First-principles data

Zn2PCl2 in C2/m
functional: r2SCAN meta-GGA
remark: without LO-TO splitting
top optical phonon: 439 cm⁻¹

CsS4TlY2 in No. 187, on the lattice of CsY2TlSe4
functional: HSE06 hybrid DFT
remark: without LO-TO splitting
top optical phonon: 283 cm⁻¹

CO2 in P42/mnm, at 4 GPa
functional: SevenNet-0+D3(BJ) (machine-learned potential)
remark: without LO-TO splitting
top optical phonon: 2331 cm⁻¹
lab value: CO2 (alpha-CO2 (cubic), Pa-3): highest zone-centre phonon = 2344 cm⁻¹ (film, 65 K, infrared transmission spectroscopy)

Al5CoY in No. 123, +1% uniaxial strain along [100]
functional: MACE-MPA-0 (machine-learned potential)
remark: without LO-TO splitting
top optical phonon: 369 cm⁻¹